First-principles data

r2SCAN run on UN2 (space group Fm-3m) finished: calculated band gap E_g = 0.85 eV
HSE06 run on calcite-type AlBO3 (space group R-3c) finished: calculated band gap E_g = 7.97 eV
r2SCAN+U run on cubic VMnCs2I6 (space group #225) finished: calculated band gap E_g = 1.71 eV
r2SCAN+U run on hexagonal VMnCsO4 (space group #173) finished: calculated band gap E_g = 3.05 eV
r2SCAN run on monoclinic PbInHg2Cs2 (space group #12) finished: calculated band gap E_g = 0.00 eV
HSE06 run on rhombohedral PtGeTe3 (space group #160) finished: calculated band gap E_g = 0.00 eV
HSEsol run on gamma-cesium tin bromide finished: calculated band gap E_g = 1.04 eV
HSE06 run on tetragonal ordered Ba0.5Sr0.5F2 (space group #99) finished: calculated band gap E_g = 8.52 eV
r2SCAN run on hexagonal CuBaAs (space group #194) finished: calculated band gap E_g = 0.00 eV
HSE06 run on alpha-sodium antimony disulfide finished: calculated band gap E_g = 1.57 eV; vs experimental value: optical gap 1.73 eV (at room temperature, by diffuse reflectance, on a powder)
HSE06 run on orthorhombic Bi4CdCaBa4 (space group #23) finished: calculated band gap E_g = 1.05 eV
r2SCAN+U run on tetragonal RbFeCl4 (rubidium tetrachloroferrate(III)) (space group #121) finished: calculated band gap E_g = 2.79 eV
HSE06 run on RbZnAs (space group P63/mmc) finished: calculated band gap E_g = 1.01 eV
HSE06 run on monoclinic SnTiSr2O6 (space group #14) finished: calculated band gap E_g = 4.75 eV
HSE06 run on orthorhombic TiZrN2Cl2 (space group #25) finished: calculated band gap E_g = 2.05 eV
HSE06 run on monoclinic Lu2SbS3I3 (space group #11) finished: calculated band gap E_g = 2.40 eV
HSE06 run on rhombohedral Na2SrS2O8 (space group #166) finished: calculated band gap E_g = 7.40 eV
DD-r2SCANH with spin-orbit coupling run on monoclinic ScTl3F6 (space group #9) finished: calculated band gap E_g = 5.81 eV
HSE06 run on orthorhombic Li7ONTe (space group #46) finished: calculated band gap E_g = 3.55 eV
GW (G0W0@r2SCAN) run on tetragonal InRbH2 (space group #141) finished: calculated band gap E_g = 1.38 eV
HSE06 run on tetragonal GdLiCl4 (space group #88) finished: calculated band gap E_g = 5.80 eV
HSE06+D3 run on monoclinic ZnBiO2Cl (space group #4) finished: calculated band gap E_g = 4.51 eV
HSE06 run on rhombohedral Pb2InNbO6 (lead indium niobate) (space group #146) finished: calculated band gap E_g = 3.89 eV
HSE06 run on monoclinic Bi2Lu4O9 (space group #12) finished: calculated band gap E_g = 3.89 eV
r2SCANh run on monoclinic AgK2F6 (space group #12) finished: calculated band gap E_g = 1.65 eV
r2SCAN run on Hg2Co3O7 (space group Cm) finished: calculated band gap E_g = 0.00 eV
HSE06 run on rhombohedral LuRbTe2 (space group #166) finished: calculated band gap E_g = 2.02 eV
r2SCAN+rVV10 run on RbSbAs (space group C2/m), no spin finished: calculated band gap E_g = 0.32 eV
HSE06 run on monoclinic PdHgS2 (space group #12) finished: calculated band gap E_g = 1.72 eV
r2SCAN run on Th3Bi4 (space group I-43d) finished: calculated band gap E_g = 0.32 eV
HSE06 run on orthorhombic KIF7H (space group #38) finished: calculated band gap E_g = 5.91 eV
HSE06 run on rhombohedral RbGeCl3 (rubidium germanium chloride) (space group #161) finished: calculated band gap E_g = 2.69 eV; vs experimental value: RbGeCl3 (P21/m): optical gap 3.9 eV (powder, UV-visible absorption edge)